Computed values

We ran PET-OMat-S+D3(BJ) (machine-learned potential) on ZnGa2Se3S [Cm] and found that its volume per atom is 23 Å3/atom. We ran AM05 on the scandium hafnium oxide Sc2HfO2 [Immm] and found that its volume per atom is 13 Å3/atom. When the cesium sodium tungsten fluoride Cs2NaWF6 [Fm-3m] is calculated with r²SCAN-L, the volume per atom is 17 Å3/atom. We ran DFT (r2SCAN) on monoclinic WP2 (-1.5% strain applied along the [100] axis) and found that its volume per atom is 15 Å3/atom. Measurements on unstrained WP2 (C2/m) find a volume of 14.60 Å³/atom (diffraction). We ran hybrid DFT (HSE06) on pyrite-type PtP2 [Pa-3] and found that its volume per atom is 15 Å3/atom. Measurements on it find a volume of 15.40 Å³/atom (diffraction). We ran hybrid DFT (HSE06) on Cu4Cd2SiGeS8 [Pm] and found that its volume per atom is 20 Å3/atom. When Ga2S2Se [Cc] is calculated with HISS+SOC, the volume per atom is 23 Å3/atom. We ran DFT (r2SCAN) on the Ti-V compound TiV2 [Fd-3m] and found that its volume per atom is 15 Å3/atom. When the tantalum sulfide TaS [I41md] is calculated with PET-MAD-S 1.6 (machine-learned potential), the volume per atom is 15 Å3/atom. We ran DFT-PBEsol on ZnCd3STe3 [R3m] and found that its volume per atom is 30 Å3/atom. When CsKLi2ZrSe4 [P2] is calculated with DFT (r2SCAN), the volume per atom is 31 Å3/atom. We ran MACE-MPA-0 (machine-learned potential) on Pb2InTaO6 [P4/mmm] and found that its volume per atom is 14 Å3/atom. We ran DFT (r2SCAN) on the Sc-Mn-Co compound ScMnCo4 [F-43m] and found that its volume per atom is 13 Å3/atom. When PtNO2F6 [Cmmm] is calculated with vdW-DF2, the volume per atom is 13 Å3/atom. We ran rev-vdW-DF2 on LuRuZn2 [I4/mmm] and found that its volume per atom is 16 Å3/atom. When Ge3Se4O2 [P1] ((010) plane strained biaxially by -2.4%) is calculated with DFT (r2SCAN), the volume per atom is 23 Å3/atom. We ran rigid-ion Morse (force field) on anatase-type ZrO2 ((110) plane strained biaxially by +2.4%) and found that its volume per atom is 15 Å3/atom. As measured, unstrained ZrO2 (P21/c) has a volume of 11.72 Å³/atom (diffraction). We ran optB88-vdW on Rb2H2SSe [Pm] and found that its volume per atom is 27 Å3/atom. We ran DFT (r2SCAN) on Al4NP3 [Amm2] (under 12 GPa) and found that its volume per atom is 16 Å3/atom. When the aluminum vanadium oxide AlVO4 [C2/m] is calculated with MACE-MPA-0 (machine-learned potential), the volume per atom is 11 Å3/atom. We ran MACE-MPA-0 (machine-learned potential) on Cd2Si2P3Sb [C2] and found that its volume per atom is 24 Å3/atom. When the magnesium zirconium oxide Mg2ZrO4 [Pbam] is calculated with DFT (LDA), the volume per atom is 11 Å3/atom. When the vanadium molybdenum nitride VMoN [P4/nmm] is calculated with SevenNet-0 (machine-learned potential), the volume per atom is 11 Å3/atom. We ran DFT (LDA) on rhombohedral As2Te3 (-1.5% strain applied along the [0001] axis) and found that its volume per atom is 27 Å3/atom. Measurements on unstrained As2Te3 (C2/m) find a volume of 28.25 Å³/atom (diffraction). We ran hybrid DFT (HSE06) on the zirconium vanadium oxide ZrVO4 [Pc] and found that its volume per atom is 11 Å3/atom. When Ti4GaC2S [P-6m2] is calculated with DFT (r2SCAN), the volume per atom is 13 Å3/atom. We ran DFT-PBEsol on the beryllium indium aluminum selenide BeInAlSe4 [I-4] and found that its volume per atom is 23 Å3/atom. When AsPO2F6 [P-1] (at 8 GPa) is calculated with HSE06+D3(BJ), the volume per atom is 10 Å3/atom. When Cu4SnGeS6 [Cm] is calculated with DFT-PBEsol, the volume per atom is 19 Å3/atom. We ran PET-OMAD-S (machine-learned potential) on the silver thallium iodide AgTlI4 [I-4] (under 3 GPa) and found that its volume per atom is 33 Å3/atom. When thortveitite (Sc2Si2O7) [C2/m] (+0.5% strain applied along the [001] axis) is calculated with rigid-ion Morse (force field), the volume per atom is 12 Å3/atom. Experiment gives unstrained Sc2Si2O7 (C2/m) a volume of 11.47 Å³/atom (diffraction). When Ti2Co [I4/mmm] is calculated with DFT-PBEsol, the volume per atom is 14 Å3/atom. Experimentally, Ti2Co (Fd-3m) has a volume of 12.70 Å³/atom (diffraction).